Crystal  System  Theory  Volume [Å³/atom]  measured
CsCl-type AgCd  at 3 gigapascals  DFT-PBEsol  18  AgCd (Pm-3m) at ambient pressure: volume 18.46 Å³/atom (diffraction)